First-principles data

According to DFT-r2SCAN, orthorhombic InSbSe (Pnma) (carriers: electrons, per-atom: 0.05) has a superconducting temperature with 0.05 electrons per atom in r2SCAN of 4.5 K, a superconducting temperature by anisotropic theory with 0.05 electrons per atom in r2SCAN of 5.0 K, an electron-phonon coupling λ with 0.05 electrons per atom in r2SCAN of 0.86 and a logarithmic mean energy of the phonons that couple with 0.05 electrons per atom in r2SCAN of 7.4 meV. At the DFT-r2SCAN level, tetragonal Hf3Si2 (P4/mbm) shows a shear modulus of 105 GPa and a Young's modulus of 255 GPa. According to DFT-PBEsol, the (114) tetragonal NbSiZr surface (I4/mmm) has a work function of 4.04 eV. At the DFT-r2SCAN level, Hf9Mo4Fe (P63/mmc) shows a ratio of the second-greatest to the greatest of the three principal plasma energies of 0.69, a share of sunlight that a flat surface absorbs of 39 %, a transmittance of daylight through a film 200 nm thick of 0.00 %, a plasmonic quality −ε1/ε2 at 555 nm of 0.05, a reflectance at 555 nm of 57 % and a contrast of the reflectance between polarisations at 555 nm of 5 points. At the r²SCAN+U level, orthorhombic GeNi4O8Ti (Immm) (temperature: 300) shows a share of the heat-carrying phonons' scattering that is by four-phonon collisions at 300 K by the Boltzmann equation in r2SCAN+U of 9.4 % and a free path beyond which half of the heat is carried at 300 K by the Boltzmann equation in r2SCAN+U of 30.5 nm. According to AMSET without the carriers' screening of phonons (r²SCAN's bands fitted to HSE06's, with spin-orbit coupling), Sr3Ga4O9 (P-1) has a share of polar phonons in the pure crystal's scattering of electrons at 900 K of 100 %, a ratio of the best axis's peak power factor with electrons at 900 K by AMSET to the worst axis's at that doping of 1.2, a peak power factor with electrons at 900 K by AMSET along the best axis of 2.2 μW/(cm K²), a conductivity with 10¹⁹ electrons per cm³ at 900 K by AMSET of 10 S/cm and a mobility with 10¹⁹ electrons per cm³ at 900 K by AMSET of 6 cm²/(V s). According to r²SCANh, of the electrons alone, at long wavelengths, monoclinic Al4O15Sr6Y2 (C2) has a birefringence of 0.017 and a refractive index of 1.773. At the DFT-r2SCAN level, tetragonal O5ReSm2 (P4/n) shows a shear modulus of 68 GPa and a Young's modulus of 177 GPa. According to DFT-r2SCAN, orthorhombic AsCoV (Pnma) has a share of the positive part of the expansion at 300 K that modes with a negative Grüneisen parameter cancel, by r2SCAN of 0.00 % and a mean linear thermal expansion at 300 K in the full quasi-harmonic approximation by r2SCAN of 10.3 10⁻⁶/K. According to linear response in r²SCAN, orthorhombic La2NiSi (Amm2) has an electron-phonon coupling λ in r2SCAN of 1.75. According to a model fitted to full electron-phonon transport (PBEsol, on bands fitted to HSE06's, with spin-orbit coupling), chalcopyrite P2SnZn has a best power factor with holes, as a mean over directions, by a model fitted to full matrix elements of 32 μW/(cm K²). At the r²SCAN+U level, rhombohedral CaCoO12P3Zr (R3c) shows a density of 3.26 g/cm³ and an energy above competing phases of 38 meV/atom. At the DFT-r2SCAN level, orthorhombic AlO6Pt2 (Pnnm) shows a formation energy of -1.28 eV per atom. At the DFT-HSE06 level, triclinic O16P3VZn6 (P1) shows a calculated least direct gap of 5.22 eV. According to HSE06+D3, tetragonal Al2BiS4 (P4/nnc) has a calculated least direct gap of 3.42 eV, a density of 4.10 g/cm³ and an energy above competing phases of 24 meV/atom. At the DFT-HSE06 level, La2GeTe4 (C2/m) shows a calculated least direct gap of 1.59 eV. At the Ziman's formula (on r²SCAN's electron-phonon coupling, with PBEsol's spin-orbit correction) level, orthorhombic As4HfY3 (Cmmm) shows a rise of the phonon-limited resistivity with temperature at 300 K in r2SCAN, with any correction for spin-orbit coupling of 0.362 % per K. According to r²SCAN+rVV10, the (01-12) trigonal Se3Sn2Tl surface (P-3m1) has a surface energy of 0.36 J/m². According to DFT-r2SCAN, TiPN3 (C2/c) has a density of 4.09 g/cm³, an energy above competing phases of 77 meV/atom and a cohesive energy of 5.50 eV/atom. At the DFT-r2SCAN level, trigonal F6KLiTi (P312) shows a bulk modulus of 31 GPa. According to DFT-r2SCAN, rhombohedral InRh3Y2 (R-3m) has a bulk modulus of 132 GPa. According to r²SCAN+rVV10, monoclinic I2NbSe2 (C2/m) has a bulk modulus of 22 GPa. At the DFT-r2SCAN level, monoclinic AgAsO2 (C2) shows a net magnetic moment of 0.00 μB per atom. According to a Pourbaix diagram (r²SCAN+U, with tabulated energies of ions and oxides), orthorhombic CuKO2 (Cmcm) (pH: 7) has a driving force to decompose in water at pH 7 and 1.23 V of 0.35 eV per atom, a share of its atoms other than O and H that dissolve or leave as gas at pH 7 and 1.23 V of 50 % and a volume of the solids with oxygen that it turns into at pH 7 and 1.23 V, over its own of 0.3.